Computed values

Experimentally, MoO3 (orthorhombic alpha-MoO3, Pnma) has a smallest direct gap of 3.2 eV (nanostructure, diffuse reflectance spectroscopy). With GW (G0W0@PBE), we obtain for MoO3-II in P21/m, no. 11 a calculated smallest direct gap of 4.093 eV.
Experimentally, BaS (Fm-3m) has a smallest direct gap of 3.94 eV (NaCl structure, 2 K, at X). With r²SCAN, we obtain for rock-salt BaS in Fm-3m a calculated smallest direct gap of 2.663 eV.
Calculations on monoclinic SbTaCl8 in P2/m, no. 10 with PBE+D3(BJ) yield a calculated smallest direct gap of 0.725 eV.
Calculations on monoclinic PbSnS2 in Cm, no. 8 with HSE06@PBE (remark: doubtful: the gap is so narrow that the bands may be crossed or inverted) yield a calculated smallest direct gap of 0.059 eV.
With GW (G0W0@PBE), we obtain for hexagonal WMoTe4 in P-6m2, no. 187 (at 4.5 GPa) a calculated smallest direct gap of 1.076 eV.
When KI (Fm-3m) is measured, the band gap is 6.3 eV (rocksalt, 80 K, direct, Γ15(3/2)-Γ1 interband threshold, optical absorption). With LDA, we obtain for cubic KI in Fm-3m, no. 225 a calculated smallest direct gap of 3.573 eV.
Calculations on orthorhombic LiZnF3 in Cmcm, no. 63 (at 16 GPa) with PBE0@PBE yield a calculated smallest direct gap of 8.523 eV.
Calculations on Mg2CdZnSe4 in R-3m with r2SCAN0 yield a calculated smallest direct gap of 2.654 eV.
With GGA-PBEsol, we obtain for monoclinic Ga5AlP6 in Cm, no. 8 (uniaxially strained by -3% along [010], zero transverse strain) a calculated smallest direct gap of 1.686 eV.
Experimentally, GeO2 (rutile, P42/mnm) has a band gap of 4.6 eV. With HSE06@PBE, we obtain for hexagonal GeO2 in P6322, no. 182 a calculated smallest direct gap of 5.061 eV.
With HSE06@PBE, we obtain for monoclinic SnGe3S2Se2 in Pm, no. 6 (+1.6% isotropic strain within the (001) plane) a calculated smallest direct gap of 1.597 eV.
With GGA-PBE, we obtain for rhombohedral PbSnO2 in R3m, no. 160 (+3% biaxial (0001) strain at constant perpendicular cell length) a calculated smallest direct gap of 1.245 eV.